DFT results

- Li4CuAsF3 (No. 191), +1.5% uniaxial strain along [0001]: GGA-PBEsol a 5.147 Å, length of lattice vector c 4.991 Å, density 3.237 g cm⁻³, average distance from each atom to its closest neighbor 1.995 Å, shortest Li nearest-neighbour distance 1.852 Å, longest Li bond length in the first coordination shell 1.852 Å
- Sc2CrO5 (No. 36): PBE+U a 3.834 Å, unit cell dimension b 10.16 Å, length of lattice vector c 10.33 Å
- TiSi3O8 (No. 160), -4.5% uniaxial strain along [1-100], other dimensions held: rigid-ion Morse (force field) strain-induced change in total energy 0.547 meV/atom, uniaxial normal stress (compression negative) -2.211 GPa
- TaTi3C4 (No. 221): GGA-PBEsol DOS within ~0.2 eV of E_F 0.226 states/eV per atom, Hill-averaged shear modulus G_H 213.8 GPa, Young's modulus E in the Hill approximation 516.0 GPa, second-order elastic constant C11 623.5 GPa, second-order elastic constant C12 128.0 GPa, second-order elastic constant C44 193.7 GPa
- indium nitride (InN), +3% uniaxial strain along [0001]: r²SCAN lowest optical-branch frequency at the BZ center (negative for an imaginary mode) 85.23 cm^-1
- cubic barium zirconate, +1.6% biaxial strain in the (110) plane: HSE06@PBE theoretical energy gap 4.78 eV; vs experimental value: unstrained BaZrO3 (cubic perovskite, Pm-3m): band gap = 5.3 eV
- ordered ReS1.5Se0.5, 2D sheet, on the lattice of W2S3Se: DFT-LDA average distance from each atom to its closest neighbor 2.402 Å, thickness d from the bottommost to the topmost atom 3.395 Å, mean distance between the rhenium site and the 6 closest atoms 2.433 Å
- Cs6CoZnCl10 (I-42m), at 4.5 GPa: GGA-PBEsol maximum site-projected spin moment 2.273 Bohr magnetons
- Cd3Hg3SeTe5 (No. 8): Stillinger-Weber (force field) volume per atom 32.9 Å³ per atom
- GeBi2Te4 (No. 166): rVV10 lowest optical-branch frequency at the BZ center (negative for an imaginary mode) 14.87 cm^-1
- Pb2MgS2Se (No. 164): PET-OMat-S (machine-learned potential) second-order elastic constant C44 40.64 GPa
- Al2InGaO6 (No. 187): HSE06@PBE theoretical energy gap 3.33 eV
- TaHfW2N4 (Cm): PET-MAD-S 1.6 (machine-learned potential) volume per atom 10.6 Å³ per atom
- Ge4C (No. 12): GGA-PBEsol theoretical energy gap 0.00 eV
- KRbCr2O3 (No. 166), at 3 GPa: DFT-LDA volume per atom 19.0 Å³ per atom
- SbSeI (Pnma), +1.2% biaxial strain in the (100) plane: PBE+D3(BJ) volume per atom 31.2 Å³ per atom; vs experimental value: unstrained SbSeI (Pnma): volume = 31.15 Å³/atom (diffraction)
- GaAl2BAs4 (Pmm2): DFT-LDA conduction-band effective mass 0.42 m₀
- Ba2RuTaO6 (Fm-3m): r²SCAN (remark: doubtful: it includes the strain energy of another functional's geometry) enthalpy of formation -2.75 eV/atom
- YLuAl2O6 (P-3m1): GGA-PBEsol theoretical energy gap 3.36 eV
- Cs4MnNi3F12 (No. 166): r²SCAN (remark: doubtful) hole conductivity effective mass (directional harmonic mean) 4.441 m₀
- La2CoNiSe6 (No. 148): GGA-PBE a 7.244 Å, length of lattice vector c 14.29 Å, density 6.667 g cm⁻³, average distance from each atom to its closest neighbor 2.576 Å, shortest Ni nearest-neighbour distance 2.506 Å, longest Ni bond length in the first coordination shell 2.506 Å
- LiGaSSe (No. 24): PW91 volume per atom 22.1 Å³ per atom
- lanthanum tantalate (LaTaO4) (No. 13): GGA-PBE (remark: doubtful) conduction-band effective mass 1.83 m₀
- Sn4S4Se3Te (P3m1), +2% uniaxial strain along [11-20]: PBE+D3(BJ) mean transverse normal strain -0.627 %